First-principles data

PBE+U predicts that Tb2EuNi2 (space group C2/m) has a volume of 24.3 Å³ per atom.
LAK predicts that NaBiTe2 (space group Fdd2) (remark: doubtful: it includes the strain energy of another functional's geometry) has an energy of formation of -0.53 eV per atom.
PBE predicts that WNbC2 (space group R-3m) (lattice fixed to that of TaNbC2) has a mean distance to the nearest neighbour of 2.221 Å and a mean distance from the W site to its 6 nearest neighbours of 2.217 Å.
GLLB-SC predicts that Ga2AlN3 (space group Cmc21) (biaxial ε_∥ = -0.8%, (001) plane) has a theoretical smallest direct gap of 4.284 eV. Experiment gives Ga2AlN3 (alloy, P63mc) a band gap of 4.09 eV (film, photoluminescence peak).
PBE predicts that TiGeO4 (space group Cmmm) (remark: without LO-TO splitting) has a top optical phonon of 772 cm⁻¹.
PBEsol predicts that ordered Hf0.5Ti0.5MoSi4 (space group Pm) (biaxial ε_∥ = -0.8%, (100) plane) has a theoretical band gap of 0.00 eV.
mBJ gives GeSi2 (space group Cm) a theoretical band gap of 1.08 eV.
PBE gives PtNiGa2 (space group P4/mmm) a volume of 14.1 Å³ per atom.
PBEsol predicts that TiW2B6 (space group R-3m) (lattice fixed to that of TiMn2B6) has a density of states within about 0.2 eV of the Fermi level of 0.374 states/eV per atom.
PET-OMat-S (machine-learned potential) gives FeGe2Te2Se (space group P1) (remark: not the ground state) a lowest optical phonon at the zone centre (negative if imaginary) of 48.25 cm⁻¹.
LDA gives LaSb5O12 (space group R-3m) a mean electron mass of 1.18 electron masses.
MACE-MPA-0 (machine-learned potential) gives ordered Ga0.5Al0.5Sb0.25As0.75 (space group Cm) (biaxial ε_∥ = +2.25%, (010) plane) an energy relative to the unstrained cell of 9.333 meV/atom and a mean in-plane stress, positive in tension of 2.599 GPa.